{"compound": "HfZr6In", "space_group": "P4/mmm", "system": "neutral Zr vacancy (next to 4 In and 8 Zr), 32-atom cell", "method": "r2SCAN+SOC", "density of states within about 0.4 eV of the Fermi level [states/eV per atom]": 1.140}
{"compound": "PtPdTe2Se2", "space_group": "P21/c", "system": "Bi_Te center, 1-in-8 replacement", "method": "hybrid DFT (HSE06)", "calculated gap between filled and empty levels [eV]": 0.000}
{"compound": "MgPbSe2", "space_group": "P-1", "system": "neutral Se vacancy (next to 2 Mg and 4 Pb), 32-atom cell, from the pure elements", "method": "r2SCAN+SOC", "remark": "doubtful: it includes the strain energy of another functional's geometry", "defect formation energy [eV]": 2.48}
{"compound": "CsAuTe", "space_group": "Pmma", "experiment": "volume = 39.55 Å³/atom (diffraction)", "method": "PET-OMat-S (machine-learned potential)", "volume [Å³/atom]": 43.4}
{"compound": "Pd7WAl16", "space_group": "P4/mmm", "system": "distant pair", "method": "AM05", "density of states within about 0.4 eV of the Fermi level [states/eV per atom]": 0.406}
{"compound": "VMo5", "space_group": "Cmmm", "system": "(100) surface, 8.8 Å film", "method": "DFT (PBEsol)", "surface energy [J/m2]": 3.13}
{"compound": "YbGa2Al2", "space_group": "I4/mmm", "system": "(100) facet, 4.1 Å thin film", "method": "DFT (r2SCAN)", "remark": "doubtful", "density of states within about 0.2 eV of the Fermi level [states/eV per atom]": 1.450}
{"compound": "Sn2Ge3Se2Te3", "space_group": "R3m", "method": "SCAN", "remark": "doubtful: the gap is so narrow that the bands may be inverted", "hole mass (harmonic mean over directions) [m_e]": 0.291}